formula, space group, system, theory, remark, result, experiment
ordered Ga₀.₅Al₀.₅N, "P4/mmm, no. 123", -, PET-OMat-S (machine-learned potential), -, c44 228.7 GPa, -
TaNbN2, P3m1, -, MACE-MPA-0 (machine-learned potential), -, c44 42.04 GPa; VRH Poisson's ratio 0.411; polycrystalline longitudinal elastic wave velocity v_l 5.377 km/s; transverse sound velocity v_t of the polycrystalline aggregate 2.087 km/s; elastic-constant Debye temperature T_D 301.5 K, -
Hf₂Si₂PCl, "P4mm, no. 99", -, PET-OMAD-S (machine-learned potential), -, c44 87.38 GPa, -
Li2Ni3Ga, R-3m, -, PET-OMat-S (machine-learned potential), -, c44 43.41 GPa; VRH Poisson's ratio 0.284; polycrystalline longitudinal elastic wave velocity v_l 5.394 km/s; transverse sound velocity v_t of the polycrystalline aggregate 2.961 km/s; elastic-constant Debye temperature T_D 416.9 K, -
cesium zinc bromide (CsZnBr₃), "P6₃/mmc, no. 194", -, PET-OMat-S (machine-learned potential), -, c44 1.29 GPa; VRH Poisson's ratio 0.344, -
magnesium germanium nitride, "P3m1, no. 156", -, PET-OMat-S+D3(BJ) (machine-learned potential), -, c44 57.34 GPa, -
lead tin sulfide (Pb₂SnS₃), "P3̄m1, no. 164", -, SevenNet-0 (machine-learned potential), -, c44 33.75 GPa; VRH Poisson's ratio 0.314; polycrystalline longitudinal elastic wave velocity v_l 3.455 km/s; transverse sound velocity v_t of the polycrystalline aggregate 1.800 km/s; elastic-constant Debye temperature T_D 201.4 K, -
MgCaZnO3, P3m1, -, MACE-MPA-0 (machine-learned potential), -, c44 16.62 GPa, -
Ru-Ir-Co compound RuIrCo, "P3m1, no. 156", -, PET-OMat-S (machine-learned potential), -, c44 138.1 GPa, -
YAg, Pm-3m, -, WC, -, c44 42.45 GPa; VRH Poisson's ratio 0.325; polycrystalline longitudinal elastic wave velocity v_l 4.180 km/s; transverse sound velocity v_t of the polycrystalline aggregate 2.131 km/s; elastic-constant Debye temperature T_D 250.6 K, "C44 = 37.2 GPa (300 K, experiment quoted from Morris et al. 2004)"
sodium vanadium oxide (Na₄VO₄), "I4̄, no. 82", -, PET-OMat-S (machine-learned potential), -, c44 23.49 GPa; VRH Poisson's ratio 0.292; polycrystalline longitudinal elastic wave velocity v_l 5.138 km/s; transverse sound velocity v_t of the polycrystalline aggregate 2.784 km/s; elastic-constant Debye temperature T_D 352.8 K, -
lanthanum oxide, "P3̄m1, no. 164", at the lattice parameters of Y₂O₃, PET-OMat-S (machine-learned potential), -, c44 95.83 GPa; VRH Poisson's ratio 0.379; polycrystalline longitudinal elastic wave velocity v_l 6.405 km/s; transverse sound velocity v_t of the polycrystalline aggregate 2.825 km/s; elastic-constant Debye temperature T_D 396.4 K, -
Mn6Cu2CO, P4/mmm, -, MACE-MPA-0 (machine-learned potential), -, c44 39.03 GPa; VRH Poisson's ratio 0.262; polycrystalline longitudinal elastic wave velocity v_l 4.926 km/s; transverse sound velocity v_t of the polycrystalline aggregate 2.797 km/s; elastic-constant Debye temperature T_D 388.1 K, -
Co-Ag-Al compound CoAgAl₂, "P4/mmm, no. 123", -, PET-OMat-S (machine-learned potential), -, c44 58.55 GPa; VRH Poisson's ratio 0.338; polycrystalline longitudinal elastic wave velocity v_l 4.771 km/s; transverse sound velocity v_t of the polycrystalline aggregate 2.362 km/s; elastic-constant Debye temperature T_D 326.7 K, -
scandium titanium aluminum oxide (Sc₂TiAlO₆), "P4/mmm, no. 123", -, SevenNet-l3i5 (machine-learned potential), -, c44 69.66 GPa; VRH Poisson's ratio 0.314; polycrystalline longitudinal elastic wave velocity v_l 8.589 km/s; transverse sound velocity v_t of the polycrystalline aggregate 4.473 km/s; elastic-constant Debye temperature T_D 678.9 K, -
Hf₃S₅Se, "P3m1, no. 156", -, PET-OMat-S+D3(BJ) (machine-learned potential), -, c44 14.49 GPa; VRH Poisson's ratio 0.220, -
Sc-Pt compound ScPt₃, "Pm3̄m, no. 221", at the lattice parameters of ScGa₃, r2SCAN+rVV10, -, c44 94.22 GPa; VRH Poisson's ratio 0.289; polycrystalline longitudinal elastic wave velocity v_l 4.136 km/s; transverse sound velocity v_t of the polycrystalline aggregate 2.254 km/s; elastic-constant Debye temperature T_D 292.8 K, -
Ag₂HgSiTe₄, "I4̄2m, no. 121", -, PET-OMAD-S (machine-learned potential), -, c44 18.74 GPa; VRH Poisson's ratio 0.357; polycrystalline longitudinal elastic wave velocity v_l 3.148 km/s; transverse sound velocity v_t of the polycrystalline aggregate 1.484 km/s; elastic-constant Debye temperature T_D 158.6 K, -
PbTiO₂Se, "P4/mmm, no. 123", -, vdW-DF-cx, doubtful, c44 26.48 GPa; VRH Poisson's ratio 0.285; polycrystalline longitudinal elastic wave velocity v_l 5.105 km/s; transverse sound velocity v_t of the polycrystalline aggregate 2.799 km/s; elastic-constant Debye temperature T_D 365.8 K, -
4H-silicon, -, -, GFN1-xTB (tight binding), -, "c44 37.85 GPa; VRH Poisson's ratio 0.269; hardness (Vickers, empirical estimate) 6.890 GPa; polycrystalline longitudinal elastic wave velocity v_l 8.250 km/s; transverse sound velocity v_t of the polycrystalline aggregate 4.640 km/s; elastic-constant Debye temperature T_D 548.5 K", "Si (Fd-3m): Poisson's ratio = 0.22 (polycrystal, polysilicon), microindentation hardness = 1150 kgf/mm², longitudinal speed of sound = 9 km/s (anisotropic), transverse speed of sound = 5.84 km/s (approximate, anisotropic); Si (phase not stated): Debye temperature = 647 K (elastic-limit (low-temperature) value, semiconducting phase)"
platinum, -, -, GGA-PBEsol, -, c44 78.36 GPa; VRH Poisson's ratio 0.393; polycrystalline longitudinal elastic wave velocity v_l 4.197 km/s; transverse sound velocity v_t of the polycrystalline aggregate 1.764 km/s; elastic-constant Debye temperature T_D 240.8 K, "C44 = 77 GPa (fcc), Poisson's ratio = 0.38 (fcc, commercial purity), longitudinal speed of sound = 3.96 km/s (polycrystal, 293 K), transverse speed of sound = 1730 m/s (293 K), Debye temperature = 229 K (calorimetric, low-temperature limit)"
calcium barium tin oxide (CaBaSn₂O₆), "P4/mmm, no. 123", -, SevenNet-l3i5+D3(BJ) (machine-learned potential), -, c44 69.84 GPa; VRH Poisson's ratio 0.260; polycrystalline longitudinal elastic wave velocity v_l 6.522 km/s; transverse sound velocity v_t of the polycrystalline aggregate 3.714 km/s; elastic-constant Debye temperature T_D 512.4 K, -
Ga₈P₂As₃Sb₃, "P3m1, no. 156", -, MACE-MPA-0 (machine-learned potential), -, "c44 26.06 GPa; VRH Poisson's ratio 0.281; hardness (Vickers, empirical estimate) 4.431 GPa; polycrystalline longitudinal elastic wave velocity v_l 4.404 km/s; transverse sound velocity v_t of the polycrystalline aggregate 2.430 km/s; elastic-constant Debye temperature T_D 274.7 K", -
ScBiO₂Se, "I4mm, no. 107", -, MACE-MPA-0+D3(BJ) (machine-learned potential), -, c44 0.91 GPa; VRH Poisson's ratio 0.380, -
WMoS₂Se₂, "P6̄m2, no. 187", -, PET-OMAD-S+D3(BJ) (machine-learned potential), -, c44 28.65 GPa; VRH Poisson's ratio 0.234, -
Co-Cu-Ni compound CoCu₂Ni, "P3m1, no. 156", -, PET-OMat-S (machine-learned potential), -, c44 50.83 GPa; VRH Poisson's ratio 0.328; polycrystalline longitudinal elastic wave velocity v_l 5.320 km/s; transverse sound velocity v_t of the polycrystalline aggregate 2.694 km/s; elastic-constant Debye temperature T_D 400.6 K, -
chromium tantalum nitride (CrTaN₂), "P4/mmm, no. 123", -, SevenNet-0 (machine-learned potential), -, c44 23.55 GPa; VRH Poisson's ratio 0.431, -
Cu₂NBr, "P4̄m2, no. 115", -, SevenNet-l3i5 (machine-learned potential), -, c44 3.48 GPa; VRH Poisson's ratio 0.457, -
rock-salt strontium oxide, "Fm3̄m, no. 225", -, PBE+D3, -, c44 53.89 GPa, "C44 = 56 GPa (NaCl type, single crystal, 298 K)"
CoNi₃GeSi, "P3m1, no. 156", -, PET-OMat-S (machine-learned potential), -, c44 51.67 GPa; VRH Poisson's ratio 0.370; polycrystalline longitudinal elastic wave velocity v_l 5.737 km/s; transverse sound velocity v_t of the polycrystalline aggregate 2.609 km/s; elastic-constant Debye temperature T_D 390.2 K, -
YCd₄SbO₄, "P4/mmm, no. 123", -, SevenNet-l3i5 (machine-learned potential), -, c44 17.62 GPa; VRH Poisson's ratio 0.361; polycrystalline longitudinal elastic wave velocity v_l 3.904 km/s; transverse sound velocity v_t of the polycrystalline aggregate 1.819 km/s; elastic-constant Debye temperature T_D 229.9 K, -
Fe-Co-Ni compound Fe₂Co₃Ni₂, "I4mm, no. 107", -, PET-OMat-S (machine-learned potential), -, c44 89.65 GPa, -